We ran HSE06 on Ta2TiN [P4/nmm] and found that its theoretical band gap E_g is 0.00 eV.
We ran r2SCAN+U on MnWO4 [P2/c] and found that its volume per atom is 11.6 Å³ per atom. Measurements on it find a volume of 11.58 Å³/atom (diffraction).